Calculations on HfTiV2Zn12 (I4/mmm) with PBE+D3(BJ) yield a formation energy of -0.13 eV per atom.
Calculations on Hf4TiN5 (I4/mmm) with RPBE (remark: doubtful: it includes the strain energy of another functional's geometry) yield a formation energy of -1.68 eV per atom.
With DFT-PBE, we obtain for BaMgGe (P4/nmm) (remark: doubtful: it includes the strain energy of another functional's geometry) a formation energy of -0.54 eV per atom.
Calculations on GeSc2Se2Te2 (Imm2) with DFT-PBEsol yield a formation energy of -0.98 eV per atom.
Calculations on AlInGa2Zn2O8 (Pm) with DFT-PBEsol yield a formation energy of -1.94 eV per atom.
Calculations on Zr2SiGe (P21/m) with PET-OMAD-S (machine-learned potential) yield a formation energy of -0.97 eV per atom.
With DFT-PBEsol, we obtain for Ni2Si (Pnma) a formation energy of -0.63 eV per atom. In the lab, it shows a formation enthalpy of -132 kJ/mol (anti-PbCl2 type, low-temperature form, 298 K).
With DFT (LDA), we obtain for GaInAlN3 (C2/m) (remark: doubtful: it includes the strain energy of another functional's geometry) a formation energy of -0.56 eV per atom.
With DFT-PBE, we obtain for ZrTiSi2 (Pmn21) a formation energy of -0.84 eV per atom.
With DFT-PBE, we obtain for Sr2HfZrO6 (I4/m) a formation energy of -3.29 eV per atom.
With PBE+D3(BJ), we obtain for Hf2ZrS4Se2 (C2/m) a formation energy of -1.58 eV per atom.
Calculations on LaTaO4 (P2/c) with DFT-PBEsol yield a formation energy of -3.48 eV per atom.
Calculations on In8SeS5 (P2/m) with r2SCAN+D4 yield a formation energy of -0.63 eV per atom.
Calculations on hexagonal La2O2S with PBE+D3(BJ) (remark: doubtful: it includes the strain energy of another functional's geometry) yield a formation energy of -3.29 eV per atom. As measured, it has a formation enthalpy of -1724 kJ/mol, or -3.573 eV/atom (powder, average of compiled experimental values).
With r2SCAN+D3(BJ)-ATM, we obtain for Ag3AuAs4O12 (C2) (remark: doubtful: it includes the strain energy of another functional's geometry) a formation energy of -0.86 eV per atom.
Calculations on alpha-Si3N4 (P31c) with PBE+D3(BJ) (remark: doubtful: it includes the strain energy of another functional's geometry) yield a formation energy of -1.21 eV per atom. Experimentally, Si3N4 (P31c) has a formation enthalpy of -828.7 kJ/mol (powder, 298.15 K, fluorine combustion calorimetry).
Calculations on clinoenstatite-type MgGeO3 with SevenNet-l3i5 (machine-learned potential) yield a formation energy of -2.14 eV per atom. As measured, MgGeO3 (phase not stated) has a formation enthalpy of -1208.3 kJ/mol (298 K).
Calculations on HfZr (C2/m) with DFT-PBE yield a formation energy of 0.00 eV per atom.
With DFT-PBEsol, we obtain for Li2AlGaO4 (C2221) a formation energy of -2.41 eV per atom.
With PET-OMat-S (machine-learned potential), we obtain for Ta4CuPt3Al8 (Immm) a formation energy of -0.24 eV per atom.
Calculations on Sr2TiMnO6 (P4/mmm) with DFT-PBE (remark: doubtful: it includes the strain energy of another functional's geometry) yield a formation energy of -2.72 eV per atom.
With PBE+D3(BJ), we obtain for Li2ClBr (P4/mmm) a formation energy of -1.85 eV per atom.
With RPBE, we obtain for a 2D sheet of Zr2Te3Se (remark: doubtful: it includes the strain energy of another functional's geometry) a formation energy of -0.99 eV per atom.
With PBE+D3(BJ), we obtain for a 2D sheet of TaSnS4 (P2/m) (1L nanosheet) a formation energy of -0.69 eV per atom.
Calculations on Ti4Co4Sb3As (P-43m) with DFT-PBEsol yield a formation energy of -0.74 eV per atom.
With DFT-PBE, we obtain for BaCaRe2H18 (P-3m1) a formation energy of -0.24 eV per atom.
Calculations on IrCoGeSi (P21) with DFT-r2SCAN yield a formation energy of -0.26 eV per atom.
Calculations on Cd4TeSe3 (P-43m) with DFT-PBE yield a formation energy of -0.55 eV per atom.
Calculations on BaNi2Bi2O8 (R-3) with DFT-PBE (remark: doubtful: it includes the strain energy of another functional's geometry) yield a formation energy of -1.05 eV per atom.
Calculations on ZrTiO4 (P21) with DFT-PBE yield a formation energy of -3.20 eV per atom. In experiments on ZrTiO4 (Pbcn), the formation enthalpy is -2024.1 kJ/mol, or -3.4964 eV/atom (298 K).
Calculations on SnSi2Ge3 (P3m1) with DFT (LDA) yield a formation energy of 0.08 eV per atom.
With PET-OMat-S (machine-learned potential), we obtain for Al5GaN4P2 (P31m) a formation energy of -0.81 eV per atom.